Computed values

formula & space group & functional & result & experiment \\
\hline
LiAs & P63/mmc & GGA-PBE & atomic volume 17.0 Å³ per atom & LiAs (P21/c): volume 18.01 Å³/atom (diffraction) \\
CuZnS2 & Pmc21 & SevenNet-l3i5 (machine-learned potential) & atomic volume 19.0 Å³ per atom & - \\
ZrCoGe & #62 & GGA-PBE & net magnetic moment μ 0.00 μ_B/atom & - \\
CeAlSn & #109 & PET-OMat-S (machine-learned potential) & min. optical phonon freq. at Γ (imag. as negative) -42.56 1/cm & - \\